At the PET-OMAD-S+D3(BJ) (machine-learned potential) level, Li2PdI6 in P-31m, No. 162 shows a G_H of 9.11 GPa, a Hill Young's modulus E_H of 23.85 GPa, an elastic modulus C11 of 38.90 GPa, an elastic modulus C12 of 13.69 GPa, an elastic modulus C13 of 11.79 GPa and an elastic modulus C33 of 35.04 GPa.

According to vdW-DF-cx, the neutral Ga vacancy in InGaNAs in Pmm2, No. 25 (calculated in a cell of 32 atoms) has a density of states within about 0.4 eV of the Fermi energy of 0.208 states/eV per atom.

According to vdW-DF2, MnC4N6 in P42/mnm, No. 136 (remark: not the ground state) has a maximum atom-resolved spin moment of 4.435 μ_B. In experiments on MnC4N6 (Pnnm), the ordered moment is 4.61 μB (for Mn, neutron powder diffraction).

According to LDA, a Ni-for-Sn substitution in RhSn2 in I4/mcm, No. 140 (sublattice concentration 1/16) (remark: doubtful: it includes the strain energy of another functional's geometry) has an energy of substitution of 1.70 eV.

According to HSE06, Al substituting for Sn (6-fold site) in Ni3Sn2 in C2/m (1 in 12) has a density of states within about 0.4 eV of the Fermi energy of 0.392 states/eV per atom.

According to SOGGA, a Pt-for-Al substitution in AlN (sublattice concentration 1/36) has a net spin magnetic moment per cell of 3 μ_B and a maximum atom-resolved spin moment of 1.307 μ_B.

At the r2SCAN level, ZnW8N9 in Cc (middle pair) (remark: doubtful: the cell, or its vacuum, may be too small for this result) shows a pair binding energy (negative = bound) of 0.289 eV.

At the rev-vdW-DF2 level, Hf2TaNbGe2 in Immm, No. 71 (remark: doubtful: it includes the strain energy of another functional's geometry) shows an E_form of -0.57 eV per atom.

At the r2SCAN+SOC level, Pb substituting for As (5-fold site) in Ca2Ni3As4 in P4mm (1 in 16) (remark: doubtful: it includes the strain energy of another functional's geometry) shows an energy of substitution of 1.41 eV.

At the PBEsol level, a (001) surface slab of BaMg2Au (film thickness ~13 Å, plane indexed on the ordered lattice) shows a unit cell dimension a of 4.481 Å, a unit-cell parameter b of 11.54 Å, a mean distance to the closest neighbouring atom of 2.911 Å and a thickness t measured between outermost atomic centres of 11.28 Å.

At the rVV10 level, ZrSnS4 in Pmc21 shows a G_H of 17.92 GPa, a Hill Young's modulus E_H of 46.01 GPa and a polycrystalline Poisson's ratio ν (Hill average) of 0.284.

At the HSE06 level, IrAu5 in P-1 shows a density of states within about 0.4 eV of the Fermi energy of 0.284 states/eV per atom and a spin polarisation in the vicinity of the Fermi level of -3.02 %.

At the AM05 level, a Ti-for-La substitution in LaVO4 in P21/c, No. 14 (sublattice concentration 1/4) shows a net spin magnetic moment per cell of 1 μ_B and a maximum atom-resolved spin moment of 0.396 μ_B.

According to r2SCAN+SOC, Y2ZrSb3 in I4/mmm (remark: doubtful: it includes the strain energy of another functional's geometry) has an E_form of -1.15 eV per atom.

According to SevenNet-l3i5 (machine-learned potential), the (11-20) facet of Au2AgZn in R-3m, No. 166 (film 4.3 angstroms in thickness) has a surface energy of 0.85 J m⁻².

At the MACE-MPA-0 (machine-learned potential) level, the neutral In vacancy in IrInO4 in P2/c, No. 13 (24-atom simulation cell, with respect to the elemental phases) shows a formation energy of 4.71 eV.